First-principles data

Crystal; Symmetry; System; lab value; Theory; Result
LiH; P63/mmc; -; -; PBE; magnetic moment per atom 0.00 μB per atom
Zn14Pd3Ba2; R-3m; -; -; r2SCAN; "calculated density 7.53 g/cm3; signed distance to the hull of all other phases (positive above) 54 meV per atom; cohesive energy 2.25 eV atom⁻¹; density of states at the Fermi level 0.34 per eV per atom"
BiCs4SbCl12; R-3m; -; -; r2SCAN+rVV10; ΔHf -1.72 eV atom⁻¹
Zr2O3; Pnma; no spin; -; PBE; volume per atom 11.3 Å3/atom
YGeTe3; R-3; -; -; r2SCAN+rVV10; volume per atom 33.6 Å3/atom
Ga6Au2Co; Immm; -; -; r2SCAN; ΔHf -0.21 eV atom⁻¹
Zr2FeNaF11; C2/m; -; volume 14.17 Å³/atom (293 K, diffraction); r2SCAN; volume per atom 14.4 Å3/atom
SnGaLa; P3m1; -; -; r2SCAN; magnetic moment per atom 0.00 μB per atom
Co6Mn6BP5; Pm; -; -; r2SCAN; "maximum atomic magnetic moment μ_max 3.29 μ_B; magnetisation μ0M 1.20 T; abs((N_↑ − N_↓)/(N_↑ + N_↓)) at EF 50 %; energy change from FM to the most stable non-FM ordering 31 meV per magnetic atom"
Li3BN2; P21/c; -; Li3BN2 (P42/mnm): volume 9.45 Å³/atom (diffraction); r2SCANh; volume per atom 9.2 Å3/atom
NbWCl6; C2; -; -; r2SCAN+U+rVV10; computed smallest direct gap 0.67 eV
Ba2AsCl; Pnma; -; -; r2SCAN; computed VBM–CBM gap 1.29 eV
TiCsI3; P63/mmc; -; -; r2SCAN+rVV10; volume per atom 38.8 Å3/atom
Heusler InAu2Th; -; -; -; r2SCAN; magnetic moment per atom 0.00 μB per atom
YCo; Pm-3m; -; -; r2SCAN; ΔHf -0.09 eV atom⁻¹
Fe2Sc2SiP; Pmc21; -; -; r2SCAN; magnetic moment per atom 0.74 μB per atom
Ag2Mg4Tm3; P-62m; -; -; PBE; "calculated density 6.35 g/cm3; density of states at the Fermi level 0.83 per eV per atom"
AlMgPTe; P3m1; -; -; HSE06; computed VBM–CBM gap 1.74 eV
K4AuTlSn3; P1; -; -; r2SCAN; computed VBM–CBM gap 0.47 eV
VMnCl6; Fdd2; -; -; PBE; computed VBM–CBM gap 0.25 eV
NaMn3O6; Cmmm; -; -; r2SCAN; "calculated density 4.71 g/cm3; cohesive energy 4.72 eV atom⁻¹"
Ru2SnO2Cl4; C2/m; -; -; r2SCAN; "maximum atomic magnetic moment μ_max 0.58 μ_B; magnetisation μ0M 0.14 T; energy change from FM to the most stable non-FM ordering 0.0 meV per magnetic atom"
VK3O4; I-42m; -; volume 17.82 Å³/atom (diffraction); r2SCAN; volume per atom 20.1 Å3/atom
CsNaSn2F6; P63mc; -; -; TASK; computed min. direct gap minus Eg (TASK mGGA) 0.46 eV
Sb3O4Cl; P2/c; -; -; PBE; magnetic moment per atom 0.00 μB per atom
Ru3LaB2; P6/mmm; compare: mixture; volume 13.63 Å³/atom (diffraction); PBEsol; "GGA-PBEsol atomic volume 13.29 Å3/atom; E_f (PBEsol) -0.411 eV atom⁻¹"
KB2PO6; Fdd2; -; -; r2SCAN; computed VBM–CBM gap 7.34 eV
Ru4GdSi3B; P4/nmm; -; -; PBE; ΔHf -0.64 eV atom⁻¹
SrSe11O23; Pc; -; -; HSE06; computed smallest direct gap 4.71 eV
Ta2LaCsO7; P4/mmm; -; -; r2SCANh; computed VBM–CBM gap 3.66 eV
Cs2TlCeI6; Fm-3m; -; -; r2SCAN+U; volume per atom 54.2 Å3/atom
Y6FeTe2; P-62m; -; -; PBEsol; volume per atom 25.5 Å3/atom